First-principles data

compound & symmetry & system & lab value & method & remark & result \\
\hline
(11-20) trigonal SrGa2Si2 surface & P-3m1, #164 & 8.4 Å thick layer & - & HSE06 & - & computed Eg (direct) 0.659 eV \\
Li2O & Fm-3m & P substituting for Li, 1 in 32 & undoped Li2O (Fm-3m): optical gap 6.6 eV (optical absorption) & HSE06 & - & computed maximum bandgap in the neighbourhood of the Fermi energy 2.821 eV; computed occupied-unoccupied gap 2.821 eV \\
RuRh3 & - & (100) film, about 8 Å thick, with Co for the outermost Ru & - & AM05 & - & work function φ 4.8 eV \\
orthorhombic Sc3S4 & Cmmm, #65 & Hf on the Sc site (site 2 of 2), sublattice concentration 1/12 & - & PBEsol & - & density of states N(E) averaged over approximately EF ± 0.4 eV 0.297 states/eV per atom \\
Cd6Se4TeS & C222 & - & - & Stillinger-Weber (force field) & - & G_VRH 30.08 GPa; Hill Young's modulus EH 75.81 GPa; largest normal-mode wavenumber at the simulation cell's Brillouin-zone center 344.1 cm^-1; formation energy referenced to the I-4m2 phases of Cd3Se2Te and Cd3Se2S 3.019 meV per atom; Hill-averaged Poisson ratio 0.260; polycrystalline longitudinal elastic wave velocity vl 4.052 km s⁻¹ \\
monoclinic Ga6AlN7 & Cm, #8 & neutral Ga antisite on the N site (site 2 of 7), supercell of 28 atoms & - & r2SCAN & doubtful: the moment doesn't fit the electron count, so bands are partly filled on this k-mesh & computed maximum bandgap in the neighbourhood of the Fermi energy 0.860 eV; computed occupied-unoccupied gap 0.000 eV \\
tetragonal Pd7ZnSb2As2 & I4/mmm, #139 & - & - & SevenNet-0 (machine-learned potential) & without LO-TO splitting & highest-frequency Γ mode without LO–TO splitting 251 cm^-1 \\
hexagonal ordered Ti2CGe0.5Sn0.5 & P-6m2, #187 & - & - & HSE06 & - & density of states N(E) averaged over approximately EF ± 0.2 eV 0.320 states/eV per atom \\
tetragonal BaO2 & - & Al on the O site, sublattice concentration 1/32 & - & r2SCAN+rVV10 & - & ΔE_sub 4.9 eV \\
tetragonal Ba4In2O & I4_1/amd, #141 & Bi on the In site, sublattice concentration 1/8 & - & LDA & - & density of states N(E) averaged over approximately EF ± 0.4 eV 0.451 states/eV per atom \\
orthorhombic In2Al2NAs3 & Amm2, #38 & neutral Al-site vacancy, 32-atom cell, chemical potentials of the pure elements & - & PET-OMAD-S (machine-learned potential) & - & formation energy E_f 3.1 eV \\
hexagonal Ca2Cu3Ga & P6_3/mmc, #194 & neutral Ca antisite on the Ga site, supercell of 36 atoms & - & r2SCAN & - & density of states N(E) averaged over approximately EF ± 0.4 eV 0.475 states/eV per atom \\
Zr3S2Se4 & - & two-dimensional crystal & - & HSE06 & - & computed maximum bandgap in the neighbourhood of the Fermi energy 1.449 eV; computed occupied-unoccupied gap 1.449 eV \\
monoclinic AsOF & Cc, #9 & - & - & HSE06 & - & computed maximum bandgap in the neighbourhood of the Fermi energy 5.522 eV; computed occupied-unoccupied gap 5.522 eV \\
MgScRhZn & F-43m & (110) surface, 4.5 Å film & - & HSE06 & doubtful: it includes the strain energy of another functional's geometry & γ_surf 1.2 J/m2 \\
monoclinic wolframite ScNbO4 & - & Ni on the Sc site, sublattice concentration 1/4 & - & PBEsol+U & - & net μ_spin per cell 3 μ_B; max. atomic spin moment ms 2.015 μ_B \\
(1 0 1) tetragonal Mg4Au5Al surface & P4/mmm, #123 & 12.7 Å thick layer & - & r2SCAN+D3(BJ)-ATM & doubtful & density of states N(E) averaged over approximately EF ± 0.2 eV 0.279 states/eV per atom \\
(1 0 0) monoclinic Pd5Sn surface & C2/m, #12 & 16.5 Å thick layer & - & OFR2 & doubtful: it includes the strain energy of another functional's geometry & γ_surf 1.7 J/m2 \\
rhombohedral Ca3Au4 & R-3, #148 & Ga on the Au site (site 1 of 3), sublattice concentration 1/16 & - & r2SCAN & - & density of states N(E) averaged over approximately EF ± 0.4 eV 0.431 states/eV per atom \\
orthorhombic ordered In0.6Ga0.4As0.2Sb0.8 & Imm2, #44 & - & - & MACE-MPA-0+D3(BJ) (machine-learned potential) & without LO-TO splitting & highest-frequency Γ mode without LO–TO splitting 210 cm^-1 \\
rhombohedral La6SeSO6 & R3, #146 & - & - & B3LYP & doubtful: it includes the strain energy of another functional's geometry & formation energy referenced to the R-3 phases of La3SO3 and La3SeO3 2.723 meV per atom \\
tetragonal Re2Al & I4/mmm, #139 & - & - & r2SCAN & - & density of states N(E) averaged over approximately EF ± 0.4 eV 0.422 states/eV per atom \\
monoclinic ordered Cs0.4Li0.6I & C2/m, #12 & - & - & HSE06 & - & computed maximum bandgap in the neighbourhood of the Fermi energy 4.855 eV; computed occupied-unoccupied gap 4.855 eV \\
hexagonal GaAl5 & P-6m2, #187 & In on the Ga site, sublattice concentration 1/4 & - & PET-MAD-S 1.6 (machine-learned potential) & - & ΔE_sub 0.4 eV \\